Computed values

At the DFT-PBEsol level, a neutral cadmium vacancy (VCd) in chalcopyrite CdSnAs₂ (32-atom cell, from the pure elements) shows a ΔE_f of 2.04 eV.
At the B3LYP level, Si₃Ge₅ [P4̄3m] (remark: doubtful: it includes the strain energy of another functional's geometry) shows a ΔH_mix from the Fd3̄m end members Si and Ge of 24.46 meV atom⁻¹.
According to revTPSS, neutral phosphorus on the boron site (PB) (3-fold site) in B₂NP [P3m1] (36-atom cell, from the pure elements) (remark: doubtful: it includes the strain energy of another functional's geometry) has a ΔE_f of 2.60 eV.
According to DFT-PBE, InGa3Sb4 [Pmm2] has a V/N of 31.6 A^3/atom.
At the DFT-PBE level, a neutral gallium vacancy (VGa) (site 5 of 5) in Ga₅AlN₃P₃ [P3m1] (48-atom cell, from the pure elements) (remark: doubtful: it includes the strain energy of another functional's geometry) shows a ΔE_f of 4.09 eV.
According to DFT-PBE, MnFe₂Co(110) surface [P4mm] (8.0 Å film) has an E_surf of 2.55 J/m2.
Measurements on MoTe2 (P63/mmc) find a smallest direct gap of 1.06 eV (roughly, as the A exciton's energy, at an unstated temperature, by spectroscopic ellipsometry, on exfoliated multilayer flakes). At the r²SCAN+rVV10 level, hexagonal MoTe₂ shows a computed direct gap E_g,dir of 1.085 eV.
At the DFT-r2SCAN level, PtGa₄(110) surface [Ccce] (10.1 Å film) shows a mean density of states in a window of roughly ±0.2 eV centred on E_F of 0.324 states/eV per atom.
At the DFT-PBE level, a (10-10) film of CdSe (about 11 Å thick, with Te for the outermost Se) shows an EA of 4.19 eV.
According to DFT-PBE, AsP(112̄0) surface [R3m] (10.9 Å film) (remark: doubtful: it includes the strain energy of another functional's geometry) has an E_surf of 0.50 J/m2.
As measured, Al2O3 (phase not stated) has an electron affinity of 1.35 eV. At the DFT-r2SCAN level, Al₂O₃(112̄0) surface [R3m] (6.0 Å film) shows an EA of 2.09 eV.
When the (110) surface of ZnS (F-43m) is measured, the electron affinity is 3.8 eV ((110) face, photoemission ionisation energy minus band gap). At the PBE0@PBE level, cubic ZnS(110) surface (7.6 Å film) shows an EA of 2.91 eV.
According to DFT-r2SCAN, platinum at the copper position (PtCu) (site 3 of 4) in Ag₃Cu₄Al₃ [P3m1] (6.25% Pt) has a lattice parameter a of 2.805 Å, a unit-cell parameter c of 21.29 Å, an average bond length at the dopant site (12 nearest neighbors) of 2.751 Å and a volumetric strain based on volume per atom of 0.623 %.
At the rev-vdW-DF2 level, L10 FeNi (remark: doubtful: it includes the strain energy of another functional's geometry) shows a ΔH_mix from the Fm3̄m end members Fe and Ni of -90.35 meV atom⁻¹.
According to rev-vdW-DF2, a 2D slab of GeBiSbTe₄ [R3m] (1 layer) (remark: doubtful) has an EA of 5.02 eV.
According to DFT-PBEsol, layered LiMoO₂(112̄0) surface [R3̄m] (8.3 Å film) has a mean density of states in a window of roughly ±0.2 eV centred on E_F of 0.331 states/eV per atom.
When WS2 (R3m) is measured, the electron affinity is 3.62 eV (film, 1 layer, inverse photoemission with UPS). According to DFT-PBE, a sheet of WS2 [P63/mmc] (2 layers) has an EA of 3.73 eV.
According to DFT-r2SCAN, cadmium at the indium position (CdIn) in HgInGaTe₄ [I4̄] (1 in 5) has a lattice parameter a of 6.328 Å, a unit-cell parameter c of 12.11 Å, an average bond length at the dopant site (4 nearest neighbors) of 2.827 Å and a volumetric strain based on volume per atom of -0.646 %.
Experiment gives Si3N4 (P63/m) a formation enthalpy of -828 kJ/mol (powder, 298.15 K, fluorine combustion calorimetry). According to DFT-r2SCAN, beta-Si₃N₄ (remark: doubtful: it includes the strain energy of another functional's geometry) has a ΔH_f of -1.33 eV per atom.
At the MACE-MPA-0 (machine-learned potential) level, NiTeSe(112̄0) surface [P3m1] (5.5 Å film) shows an E_surf of 0.53 J/m2.
At the PET-OMAD-S (machine-learned potential) level, Ru₄CuAg₃ [R3̄m] shows a ΔH_f of 0.52 eV per atom.
At the DFT-HSE06 level, Al₂AsSb(112̄0) surface [R3m] (12.7 Å film) shows a computed band-gap energy of 1.35 eV.
At the EAM (force field) level, D022 TiAl₃ [I4/mmm] (remark: doubtful: it relaxed to a cell whose proportions differ from the given one's by over 8%) shows a V/N of 16.7 A^3/atom.
According to DFT-HSE06, neutral niobium on the tantalum site (NbTa) in Li₂TaNbO₆ [R3] (40-atom cell) has a computed largest E_g near the Fermi energy of 5.008 eV and a computed energy of the lowest unoccupied state relative to the highest occupied state of 5.008 eV.